* Co<sub>4</sub>PtNi<sub>4</sub>(110) [No. 139], 21.2 Å thick film: r2SCAN+rVV10 (remark: doubtful: the run may have ended in a false, metastable or unconverged electronic or spin state) density of electronic states g(E) within roughly 0.2 eV on either side of the Fermi level 0.834 states/eV per atom, spin polarization near the Fermi level -64.15 %
* ScCo<sub>2</sub>In [No. 123], neutral In-on-Sc antisite defect (In<sub>Sc</sub>), 32-atom supercell: r2SCAN+SOC density of electronic states g(E) within roughly 0.4 eV on either side of the Fermi level 0.478 states/eV per atom
* Na<sub>2</sub>AgCl<sub>3</sub>(010) [No. 71], 11.1 Å thick film: DFT-PBEsol ionization potential 5.47 eV
* ZrTiCu [No. 129]: DFT (r2SCAN) volume 17.3 Å^3/atom
* Ca<sub>3</sub>SiO [No. 74], S at the O position (S<sub>O</sub>), dopant: S, 25%: hybrid DFT (HSE06) theoretical largest energy gap near the Fermi level 1.093 eV, theoretical highest occupied to lowest unoccupied eigenvalue gap 1.093 eV [observed: undoped Ca3SiO (Imma): band gap 0.87 eV (powder, diffuse reflectance)]
* NaTl<sub>2</sub>CrCl<sub>6</sub> [No. 164]: MACE-MPA-0 (machine-learned potential) ΔH<sub>f</sub> -1.34 eV atom⁻¹
* Pb<sub>2</sub>SSe [No. 6], Br at the S position (Br<sub>S</sub>) (site 2 of 3), site fraction 1/6: DFT-PBEsol (remark: doubtful) substitution energy E<sub>sub</sub> -0.14 eV
* GeHfO3 [R3m], Zr substituting for Hf, 1 in 9: DFT-PBEsol theoretical largest energy gap near the Fermi level 3.534 eV, theoretical highest occupied to lowest unoccupied eigenvalue gap 3.534 eV
* NiCo2O4 [Imma], Mn substituting for Co (6-fold site), 1 in 8: hybrid DFT (HSE06) net spin magnetisation per cell 20 Bohr magnetons, largest local magnetic moment (spin contribution) 2.841 Bohr magnetons
* MgAg2Zn [Fm-3m], (110) surface, 9.0 Å film: hybrid DFT (HSE06) density of electronic states g(E) within roughly 0.2 eV on either side of the Fermi level 0.287 states/eV per atom
* W<sub>3</sub>Se<sub>2</sub>Te<sub>4</sub> [No. 156], Sb at the Se position (Sb<sub>Se</sub>) (site 2 of 2), site fraction 1/8: hybrid DFT (HSE06) (remark: doubtful: it includes the strain energy of another functional's geometry) substitution energy E<sub>sub</sub> 2.03 eV
* SiGe(100) [No. 69], slab thickness 13.7 Å, H-passivated: hybrid DFT (HSE06) CBM depth below vacuum 3.60 eV